Calculated properties

- RbBeP (space group #187): PBEsol V/N 22 A^3/atom
- ZrNi2Si2 (space group #139), -1.2% (001) biaxial strain: PBEsol V/N 13 A^3/atom [observed: unstrained ZrNi2Si2 (I4/mmm): volume 13.61 Å³/atom (diffraction)]
- Au4BP (space group #123): LDA V/N 16 A^3/atom
- InGa2AlP4 (space group I-4): PBEsol V/N 21 A^3/atom
- Cs2TlVSe4 (space group #121), uniaxial [110] strain of -2.25%: r²SCAN V/N 36 A^3/atom
- MgY3N (space group Pm-3m): HSE06 V/N 23 A^3/atom
- Sc2PtPd (space group #225): SCAN V/N 17 A^3/atom
- Hf2C (space group #162): rVV10 V/N 17 A^3/atom
- CrTiCN (space group #160), at 7.5 GPa: HSE06 V/N 9 A^3/atom
- Mg2AlNbO6 (space group #87): HSE06 V/N 10 A^3/atom
- 1T-HfS2 (space group #164), at 1.5 GPa: rev-vdW-DF2 V/N 21 A^3/atom
- BaFe2PAs (space group #107), uniaxial [100] strain of +0.75%: PBEsol V/N 18 A^3/atom